Calculated properties

| Crystal | Symmetry | Case | Method | Remark | Result | expt. |
|---|---|---|---|---|---|---|
| Al2LiNaS4 | C2221 | - | DFT (PBEsol) | - | lowest optical phonon at the zone centre (negative if imaginary) 37.01 cm⁻¹ | - |
| AgNi | Cmmm | - | DFT (PBEsol) | - | magnetic moment 0.10 μB per atom | - |
| Au3CuNi2Sn2 | Amm2 | - | PET-OMat-S (machine-learned potential) | without LO-TO splitting | highest zone-center phonon 250 cm⁻¹ | - |
| NiCoAgF6 | P42nm | - | PBE+U | - | magnetic moment 0.00 μB per atom | - |
| Cd2In | I4/mmm | - | PET-MAD-S 1.6 (machine-learned potential) | - | volume 23.9 Å³ per atom | - |
| PbGe7 | Pmm2 | - | r2SCAN meta-GGA | without LO-TO splitting | highest zone-center phonon 281 cm⁻¹ | - |
| Pb3GeSSe2Te | - | sheet, +1.5% uniaxial strain along a shortest lattice vector | LDA (VWN) | - | electron effective mass 0.13 electron masses | - |
| HfSiO4 | R-3m | - | HSE06@PBE | - | calculated smallest direct gap 6.359 eV | - |
| Be2C | Fm-3m | -2.25% uniaxial strain along [111], other dimensions held | GW (G₀W₀@PBEsol) | - | calculated smallest direct gap 5.140 eV | - |
| Ta | Im-3m | at 3 GPa | revPBE | - | calculated band gap 0.00 eV | Ta (Im-3m) at ambient pressure: band gap = 0 eV (a metal, no gap) |
| GaScO3 | Cm | - | DFT (PBE) | - | electron effective mass 0.40 electron masses | - |
| Al6P5As | Cm | on the lattice of Ga6P5As | r2SCAN meta-GGA | doubtful | electron effective mass 0.32 electron masses | - |
| Ga5Ca | F-43m | - | DFT (PBE) | - | density 5.187 g/cm³; mean distance to the nearest neighbour 2.953 Å; lattice constant a 7.925 Å; mean distance from the Ga site to its first shell of neighbours 3.010 Å | - |
| InGaAl2O6 | R3 | - | MACE-MPA-0 (machine-learned potential) | - | elastic constant C44 85.74 GPa; Poisson's ratio (Hill average) 0.291; longitudinal speed of sound in a polycrystal 7.628 km/s; transverse speed of sound in a polycrystal 4.140 km/s; elastic Debye temperature 637.3 K | - |
| VInSr2O6 | P4/mmm | - | r2SCAN meta-GGA | - | lattice constant a 4.014 Å; lattice constant c 7.989 Å; density 5.638 g/cm³; mean distance to the nearest neighbour 2.100 Å | - |
| BiMgK | P4/nmm | +0.75% shear strain between [100] and [001] | DFT (PBEsol) | - | energy relative to the unstrained cell 0.058 meV/atom; shear stress 0.074 GPa | - |
| FeAg5O4 | Aea2 | - | PBE+U | - | volume 15.4 Å³ per atom | - |
| BaCaGa4O8 | Imm2 | +1% biaxial strain in the (001) plane | DFT (PBEsol) | - | lattice constant a 8.276 Å; lattice constant b 9.250 Å; lattice constant c 5.121 Å; density 4.951 g/cm³; mean distance to the nearest neighbour 1.950 Å; shortest distance from Ga to its first shell of neighbours 1.849 Å | BaCaGa4O8 (Imm2): a = 8.254, b = 9.208, c = 5.161 Å (293 K, diffraction, on the paper's own axes) |
| Ge3Si5 | Amm2 | - | PET-MAD-S 1.6 (machine-learned potential) | - | volume 21.1 Å³ per atom | - |
| CaCu2O2 | I41/amd | +1.6% uniaxial strain along [110] | PBE+D3(BJ)+U | - | calculated smallest direct gap 2.174 eV | - |
| SnTi2Pb3O9 | Pm | - | MACE-MPA-0 (machine-learned potential) | - | formation energy -2.16 eV per atom | - |
| rocksalt NaF | - | - | r2SCAN+rVV10 | - | calculated smallest direct gap 7.411 eV | band gap = 11.5 eV (approximate value) |
| B-alpha SnCsI3 | - | -1.6% uniaxial strain along [001] | HSE06 hybrid DFT | - | calculated smallest direct gap 0.703 eV | - |
| MnCoPd | P3m1 | - | DFT-LDA | - | magnetic moment 1.75 μB per atom | - |
| NaCl-type CdSe | - | +1.2% uniaxial strain along [111] | DFT (PBEsol) | without LO-TO splitting | highest zone-center phonon 104 cm⁻¹ | unstrained CdSe (P63mc): zone-centre TO phonon = 170 cm⁻¹ |
| ScMgSe2I | I-4m2 | +2.25% shear strain between [001] and [100] | PBEsol+SOC | - | calculated smallest direct gap 1.691 eV | - |
| ZnSiO3 | R32 | +3.6% uniaxial strain along [0001] | PBE+D3(BJ) | - | calculated smallest direct gap 3.064 eV | - |
| Au3Pd3Ge2 | R-3m | at 4 GPa | DFT-LDA | - | density of states within about 0.2 eV of the Fermi level 0.398 states/eV per atom | - |
| Ru2B3 | P63/mmc | -1% biaxial strain in the (0001) plane | DFT-LDA | - | density of states within about 0.2 eV of the Fermi level 0.206 states/eV per atom; energy relative to the unstrained cell 3.938 meV/atom; mean in-plane stress, positive in tension -6.940 GPa | - |
| ZnMg3O4 | Pm-3m | +1.2% uniaxial strain along [111] | DFT (PBEsol) | without LO-TO splitting | highest zone-center phonon 512 cm⁻¹ | - |
| Sn5CdS6 | Cmm2 | - | DFT-LDA | - | formation energy -0.35 eV per atom | - |
| B2 CuSc | - | - | DFT (PBEsol) | - | volume 16.5 Å³ per atom | volume = 17.26 Å³/atom (diffraction) |